Calculated properties

ordered Hg0.5Mg0.5Se (P63mc) by PET-OMat-S (machine-learned potential) → energy per atom referenced to the P3m1 structure 5.99 meV/atom
ordered Ge0.25Si0.75 (C2), -4.5% (001) biaxial strain, out-of-plane dimension fixed by GFN1-xTB (tight binding) (remark: without LO-TO splitting) → maximum zone-center phonon frequency (no LO-TO splitting) 554 cm⁻¹ [observed: Ge0.25Si0.75 (diamond-type random alloy, Fd-3m): highest zone-centre phonon = 502 cm⁻¹ (film, 300 K, Raman scattering)]
LiAsO2 (R-3m) by PBE+D3(BJ) (remark: without LO-TO splitting) → maximum zone-center phonon frequency (no LO-TO splitting) 473 cm⁻¹
Co3O4 (Fd-3m), at 3 GPa by mBJ → net magnetic moment μ 1.1 Bohr magnetons per atom